CaMg2AlN3 (P63/mmc): calculated and measured properties

### Band gap
| source | value | notes |
|---|---|---|
| HSE06 | 2.34 eV | calculated |
| r2SCAN | 1.73 eV | calculated |
| measured | 3.54 eV | hexagonal layered, split Al site, powder, 300 K, diffuse reflection spectroscopy |